Ga2PAs (space group C2/m)
functional: HSE06@PBE
calculated energy gap: 1.02 eV
measured: Ga2PAs (alloy, F-43m): band gap = 2.0 eV (300 K)

HfSSe (space group P21/m)
functional: PBE+D3(BJ)
calculated energy gap: 0.52 eV

SnGeHfSiO8 (space group Imm2)
functional: r2SCAN
calculated energy gap: 2.76 eV

Al2GaP3 (space group P3m1), (11-20) face, t_film = 9.7 Å
functional: revPBE
calculated energy gap: 1.02 eV

Cd2SeTe (space group P3m1), (11-20) face, t_film = 6.6 Å
functional: GLLB-SC
calculated energy gap: 3.18 eV

AlSc2N3 (space group I4/mmm), (110) face, t_film = 11.0 Å
functional: rev-vdW-DF2
calculated energy gap: 0.70 eV

In3GaSe3S (space group Pm), sheet, 1 layer
functional: r²SCAN+D3(BJ)
calculated energy gap: 2.08 eV

Ti2NbTaAl8 (space group Cm)
functional: PBE
calculated energy gap: 0.00 eV

WTiO5 (space group Pmn21), (100) face, t_film = 7.6 Å
functional: r2SCAN
calculated energy gap: 2.63 eV

alpha-quartz SiO2 (space group P3221)
functional: PBEsol+D3(BJ)
calculated energy gap: 5.61 eV
measured: band gap = 9.0 eV (quartz, approximate)

PdAs2 (space group C2/c), (001) surface, 10.6 Å film
functional: HSE06
calculated energy gap: 0.00 eV

RbCsH4P2O8 (space group Pm)
functional: PBE
calculated energy gap: 5.01 eV

ZrSiO4 (space group I41/amd), (110) face, t_film = 7.0 Å
functional: HSE06@PBE
calculated energy gap: 6.22 eV
measured: bulk ZrSiO4 (body-centred tetragonal, I41/amd): band gap = 6.5 eV (approximate)

CdO, (001) film, about 7 Å thick
functional: PBE
calculated energy gap: 0.00 eV

Ba2SeS3 (space group P1)
functional: MS2
calculated energy gap: 1.66 eV

InS (space group P63/mmc), two-dimensional (2D) nanosheet, 3L
functional: LDA
calculated energy gap: 0.96 eV
measured: bulk InS (orthorhombic, Pnnm): band gap = 1.9 eV

scheelite-type ZrGeO4, (001) face, t_film = 7.9 Å
functional: HSE06@PBE
calculated energy gap: 5.78 eV

Al3NPSb (space group Cm), (010) face, t_film = 7.3 Å
functional: PBEsol
calculated energy gap: 0.99 eV

Sb2Se2S, sheet
functional: HSE03
calculated energy gap: 1.48 eV

GeSi2N4 (space group P21/m), (010) face, t_film = 5.9 Å
functional: PBE+D3(BJ)
calculated energy gap: 1.63 eV

Ag3LiI4 (space group P-43m)
functional: PBE+D3(BJ)
calculated energy gap: 1.94 eV

rock-salt TaC (space group Fm-3m), (110) surface, 6.3 Å film
functional: LDA
calculated energy gap: 0.00 eV

CuPt-ordered AlInP2 (space group R3m)
functional: rSCAN
calculated energy gap: 1.68 eV
measured: Al0.5In0.5P (alloy, F-43m): smallest direct gap = 2.69 eV (film, 5 K)

CaSiGe (space group R3m), (11-20) face, t_film = 11.7 Å
functional: PBEsol
calculated energy gap: 0.00 eV